Highest zone-center phonon (calculated without LO-TO splitting): theory against experiment

### rock-salt CoO
| source | value | notes |
|---|---|---|
| PBE0 | 345 cm⁻¹ | calculated |
| GGA-PBEsol | 372 cm⁻¹ | calculated |
| DFT-LDA | 376 cm⁻¹ | calculated |
| HSE | 345 cm⁻¹ | calculated |
| r2SCAN0 | 368 cm⁻¹ | calculated |
| experiment | 335.2 cm⁻¹ | 295 K, infrared reflectivity |
| experiment | 335.7 cm⁻¹ | rocksalt, paramagnetic, single crystal, 295 K, infrared reflectivity |
| experiment | 363.1 cm⁻¹ | distorted rocksalt, antiferromagnetic, single crystal, 8 K, infrared reflectivity |

### BaReH9 (P63/mmc)
| source | value | notes |
|---|---|---|
| r²SCAN | 2130 cm⁻¹ | calculated |
| GGA-PBE | 2077 cm⁻¹ | calculated |
| experiment | 1991 cm⁻¹ | powder, Raman spectroscopy |

### double perovskite Ba2MgWO6 (Fm-3m)
| source | value | notes |
|---|---|---|
| PBE0 | 833 cm⁻¹ | calculated |
| DFT-LDA | 825 cm⁻¹ | calculated |
| GGA-PBEsol | 806.6 cm⁻¹ | calculated |
| GGA-PBE | 778 cm⁻¹ | calculated |
| HSE | 832 cm⁻¹ | calculated |
| experiment | 817 cm⁻¹ | ordered perovskite, nu1 mode of WO6 octahedron, Raman |

### scheelite-type BaMoO4 (I41/a)
| source | value | notes |
|---|---|---|
| PBE0 | 938 cm⁻¹ | calculated |
| HSE | 937 cm⁻¹ | calculated |
| PET-MAD, harmonic, on a structure that the potential relaxed and DFT didn't | 875 cm⁻¹ | calculated |
| GGA-PBEsol | 886.3 cm⁻¹ | calculated |
| r²SCAN | 907 cm⁻¹ | calculated |
| experiment | 892 cm⁻¹ | spontaneous Raman |

### RbGe3NbO9 (P-6c2)
| source | value | notes |
|---|---|---|
| r²SCAN | 976 cm⁻¹ | calculated |
| experiment | 990 cm⁻¹ | powder, Raman |

### Ga (Cmce)
| source | value | notes |
|---|---|---|
| SevenNet-l3i5 (machine-learned potential) | 181.7 cm⁻¹ | calculated |
| optB88-vdW | 214 cm⁻¹ | calculated |
| GGA-PBEsol | 236.6 cm⁻¹ | calculated |
| DFT-LDA | 244 cm⁻¹ | calculated |
| GGA-PBE | 221.9 cm⁻¹ | calculated |
| experiment | 246 cm⁻¹ | Raman scattering |

### celestine (SrSO4) (Pnma)
| source | value | notes |
|---|---|---|
| HSE | 1271 cm⁻¹ | calculated |
| r2SCAN+rVV10 | 1245 cm⁻¹ | calculated |
| r²SCAN | 1244 cm⁻¹ | calculated |
| experiment | 1190 cm⁻¹ | 295 K, Raman spectroscopy |

### Cs2PdC2 (P-3m1)
| source | value | notes |
|---|---|---|
| PET-OMAD-S (machine-learned potential) | 1821 cm⁻¹ | calculated |
| r²SCAN | 1860 cm⁻¹ | calculated |
| DFT-LDA | 1862 cm⁻¹ | calculated |
| GGA-PBE | 1814 cm⁻¹ | calculated |
| GGA-PBEsol | 1824 cm⁻¹ | calculated |
| experiment | 1841 cm⁻¹ | powder, Raman |

### γ-Mg2SiO4
| source | value | notes |
|---|---|---|
| r²SCAN | 833 cm⁻¹ | calculated |
| GGA-PBE | 793.5 cm⁻¹ | calculated |
| WC | 792.2 cm⁻¹ | calculated |
| GGA-PBEsol | 810.3 cm⁻¹ | calculated |
| rigid-ion Morse (force field) | 881.1 cm⁻¹ | calculated |
| experiment | 834 cm⁻¹ | Raman |

### LaRhGe3 (I4mm)
| source | value | notes |
|---|---|---|
| HSE | 261.8 cm⁻¹ | calculated |
| GGA-PBEsol | 266 cm⁻¹ | calculated |
| PET-OMAD-S (machine-learned potential) | 259.4 cm⁻¹ | calculated |
| r²SCAN | 254.6 cm⁻¹ | calculated |
| experiment | 267.1 cm⁻¹ | body-centred tetragonal, non-centrosymmetric, single crystal, 10 K, Raman scattering |

### SrCuO2 (Cmcm)
| source | value | notes |
|---|---|---|
| r²SCAN | 577.9 cm⁻¹ | calculated |
| HSE | 584.8 cm⁻¹ | calculated |
| GGA-PBEsol | 577.4 cm⁻¹ | calculated |
| PET-OMat-S (machine-learned potential) | 554 cm⁻¹ | calculated |
| PBEsol+U | 565 cm⁻¹ | calculated |
| experiment | 580 cm⁻¹ | single crystal, polarized far-infrared reflectivity fit |

### T′-Pr2CuO4 (I4/mmm)
| source | value | notes |
|---|---|---|
| r²SCAN | 507 cm⁻¹ | calculated |
| experiment | 505 cm⁻¹ | T' structure, body-centred tetragonal, 300 K, infrared reflectance |

### beta-GaN
| source | value | notes |
|---|---|---|
| DFT-LDA | 553 cm⁻¹ | calculated |
| r2SCAN+D3 | 553 cm⁻¹ | calculated |
| GGA-PBE | 516.3 cm⁻¹ | calculated |
| GGA-PBEsol | 534.4 cm⁻¹ | calculated |
| HSE | 550 cm⁻¹ | calculated |
| experiment | 552 cm⁻¹ | - |

### double perovskite Sr2CaWO6 (P21/c)
| source | value | notes |
|---|---|---|
| r²SCAN | 816 cm⁻¹ | calculated |
| HSE | 832 cm⁻¹ | calculated |
| experiment | 818 cm⁻¹ | powder, Raman |

### Li2ZnCl4 (Fd-3m)
| source | value | notes |
|---|---|---|
| r²SCAN | 363 cm⁻¹ | calculated |
| experiment | 291 cm⁻¹ | powder, FT-Raman spectroscopy |

### trigonal Se (P3121)
| source | value | notes |
|---|---|---|
| TPSS | 220.6 cm⁻¹ | calculated |
| GGA-PBE | 226.3 cm⁻¹ | calculated |
| HSE06+D3 | 264.8 cm⁻¹ | calculated |
| r²SCAN | 243.2 cm⁻¹ | calculated |
| vdW-DF2 | 189.3 cm⁻¹ | calculated |
| experiment | 237 cm⁻¹ | trigonal, A1 Raman |
| experiment | 233 cm⁻¹ | trigonal, vibrational spectroscopy |
| experiment | 236 cm⁻¹ | chain-structured selenium, powder, Raman spectroscopy |
| experiment | 29.5 meV, or 238 cm⁻¹ | trigonal, A1 mode, Raman |